First-principles data

InGa3AsSb3 [R3m, no. 160], -1.5% (0001) biaxial strain
functional: DFT (r2SCAN)
average volume per atom: 28.2 Å³/atom

Cs2AgAuTiS4 [C222, no. 21], external pressure of 1.5 GPa
functional: HISS+SOC
calculated minimum direct energy gap: 3.019 eV

zinc-blende GaN [F-43m], +2% biaxial strain in the (110) plane
functional: RS-DDH
calculated minimum direct energy gap: 2.669 eV
lab value: unstrained GaN (cubic, F-43m): band gap = 3.3 eV

orthorhombic lanthanum gallium oxide
functional: DFT (r2SCAN)
minimum optical phonon frequency ω_min at the Γ point (imaginary modes negative): 65.57 cm-1
ε∞ (isotropic average): 4.632
directionally averaged long-wavelength refractive index: 2.152

silver aluminum ditelluride [Pmn2_1, no. 31], -0.8% (100) biaxial strain
functional: rev-vdW-DF2
average volume per atom: 31.5 Å³/atom
lab value: unstrained AgAlTe2 (I-42d): volume = 29.31 Å³/atom (diffraction)

In4Ga2P3Sb3 [Pmm2]
functional: DFT (PBEsol)
elastic Debye temperature θD: 248.3 K

LaHf2CoIr [Cmcm, no. 63]
functional: BLYP
remark: doubtful: it includes the strain energy of another functional's geometry
formation energy from the elements: -0.67 eV atom⁻¹

Li2CaBr4 [C2/m, no. 12]
functional: r2SCAN+D3(BJ)-ATM
hole eff. mass (directional harmonic avg.): 1.092 m_e

Be2Sn2PAs3 [C2, no. 5], +3% (001) biaxial strain
functional: PET-OMAD-S (machine-learned potential)
minimum optical phonon frequency ω_min at the Γ point (imaginary modes negative): 82.36 cm-1

SbF3 [Ama2], at 2 GPa
functional: MS1
calculated E_gap: 4.69 eV
lab value: SbF3 (Ama2) at ambient pressure: optical gap = 4.3 eV (UV-vis-NIR absorption edge)

InPS3Se [P1, no. 1]
functional: DFT (PBEsol)
minimum optical phonon frequency ω_min at the Γ point (imaginary modes negative): 61.72 cm-1
ε∞ (isotropic average): 6.463
directionally averaged long-wavelength refractive index: 2.542

Ca2ZrMnO6 [Fm-3m]
functional: HSE06+BSE
remark: not the ground state
exciton binding energy (lowest direct state): 0.971 eV
589 nm refractive index with excitonic contributions included: 2.280

Hf3S2Se3Te [P3m1, no. 156], -1.6% (0001) biaxial strain
functional: rVV10
remark: without LO-TO splitting
highest phonon wavenumber at q = 0 (without LO–TO splitting): 297 cm-1

TiIr2 [Cmmm, no. 65]
functional: DFT (PBEsol)
density of states within about 0.2 eV of the Fermi energy: 0.593 states/eV per atom
GH: 148.4 GPa
modulus of elasticity (Hill average): 381.1 GPa
Poisson's ratio (Voigt–Reuss–Hill average): 0.283
longitudinal sound speed in the polycrystalline material: 5.418 km/s
S-wave velocity of the polycrystalline material: 2.978 km/s

GaAl3P2Bi2 [R3m, no. 160]
functional: DFT (r2SCAN)
average volume per atom: 25.9 Å³/atom

ZrNbGe2Sb2 [P4mm, no. 99]
functional: rSCAN
average volume per atom: 20.0 Å³/atom

TaMo2 [P4/mmm, no. 123]
functional: MS2
formation energy from the elements: -0.15 eV atom⁻¹

Sr2SnTe3Se [Ama2, no. 40]
functional: DFT (PBEsol)
electron band mass: 0.36 m_e

V2MoCr [Fm-3m, no. 225], uniaxial strain ε = +0.75% along [110]
functional: hybrid DFT (HSE06)
calculated E_gap: 0.00 eV

CrMnAl [I4mm, no. 107]
functional: DFT-LDA
formation energy from the elements: -0.25 eV atom⁻¹

Ca3Al2As4 [C2/c, no. 15]
functional: PET-MAD-S 1.6 (machine-learned potential)
remark: without LO-TO splitting
highest phonon wavenumber at q = 0 (without LO–TO splitting): 369 cm-1

TaRuN2 [Pmma, no. 51]
functional: DFT (r2SCAN)
formation energy from the elements: -0.39 eV atom⁻¹

SnGeSi [P-3m1]
functional: HSEsol
remark: doubtful
calculated minimum direct energy gap: 0.220 eV

PbGe9 [I-4m2, no. 119]
functional: DFT (PBEsol)
bulk modulus: 60 GPa

MgLaCo2P2 [P-3m1, no. 164]
functional: HSEsol
remark: without LO-TO splitting
highest phonon wavenumber at q = 0 (without LO–TO splitting): 422 cm-1

Hf3ZrCN3 [Pm-3m, no. 221]
functional: PET-OMat-S (machine-learned potential)
formation energy from the elements: -1.65 eV atom⁻¹

Ba3GaO5 [I4/mcm, no. 140]
functional: DFT (r2SCAN)
average volume per atom: 17.2 Å³/atom

Na2YScSeS3 [Pm, no. 6]
functional: DFT (PBEsol)
minimum optical phonon frequency ω_min at the Γ point (imaginary modes negative): 89.03 cm-1
ε∞ (isotropic average): 6.075
directionally averaged long-wavelength refractive index: 2.465

cubic double perovskite barium zinc tungstate, +1.2% (110) biaxial strain
functional: r2SCAN+SOC
E_strained − E_unstrained: 3.133 meV/atom
avg. in-plane stress (+ = tension): 3.061 GPa

2H-tungsten(IV) selenide, external pressure of 1.5 GPa
functional: r2SCAN+D3(BJ)
average volume per atom: 19.9 Å³/atom
lab value: WSe2 (P63/mmc) at ambient pressure: volume = 20.15 Å³/atom (diffraction)

WPt [Amm2, no. 38]
functional: DFT-LDA
density of states within about 0.2 eV of the Fermi energy: 0.581 states/eV per atom

Ba2SrIn2As4 [C2/m]
functional: PBE0
average volume per atom: 30.3 Å³/atom